Computed values

CaLaPTe [R3m] was studied in r2SCAN, where its lowest optical phonon at the zone centre (negative if imaginary) equals 92.63 cm⁻¹.

Ni3P2 [P-4m2] (+3% uniaxial strain along [100], other dimensions held) was studied in LDA, where its density of states within about 0.2 eV of the Fermi level equals 0.760 states/eV per atom.

In the lab, unstrained ZnTe (P63mc) shows a volume of 27.59 Å³/atom (diffraction). Within N12, wurtzite zinc telluride [P63mc] (-2.4% biaxial strain in the (10-10) plane) is found to have a volume of 27.4 Å³ per atom.

Within PBEsol, Zn3InBiSe6 [R3] is found to have a formation energy of -0.49 eV per atom.

Sr4TaNbN2O6 [Amm2] was studied in HSE06, where its computed smallest direct gap equals 1.891 eV and its median energy of the optical transitions equals 8.533 eV.

When unstrained CaCd2P2 (P-3m1) is measured, the band gap is 1.58 eV (powder, photoluminescence). Within PBE0@PBE, CaCd2P2 [P-3m1] (+2% biaxial strain in the (0001) plane, other dimensions held) is found to have a computed smallest direct gap of 2.081 eV.

Within WC, InAlPSb [P3m1] (remark: doubtful: the gap is so narrow that the bands may be crossed or inverted) is found to have a computed band gap of 0.05 eV.

C6F8O4 [P-1] (at 1.5 GPa) was studied in rVV10, where its lowest optical phonon at the zone centre (negative if imaginary) equals 62.25 cm⁻¹.